DFT results

Sc$_2$Pd$_9$Te (P4/mmm) by r2SCAN meta-GGA -> compression modulus 154 GPa
LiTlBr$_4$ (I$\bar{4}$) by r2SCAN+rVV10 -> compression modulus 12 GPa
Sc2Se3 (R-3) by r2SCAN meta-GGA -> compression modulus 54 GPa
AuInO2 (R-3m) by r2SCAN meta-GGA -> compression modulus 140 GPa
Y$_2$FeAlO$_6$ (P2$_1$/c) by r2SCAN+U -> compression modulus 203 GPa
alpha-cristobalite SiO$_2$ by r2SCAN meta-GGA -> compression modulus 15 GPa [experimental value: bulk modulus = 16.4 GPa (Hill average of Brillouin-scattering elastic constants)]
Sc$_4$NiRh$_2$Pt (R$\bar{3}$m) by r2SCAN meta-GGA -> compression modulus 140 GPa
tantalum cobalt zinc boride (Ta2Co5ZnB2) (P4/mbm) by r2SCAN meta-GGA -> compression modulus 231 GPa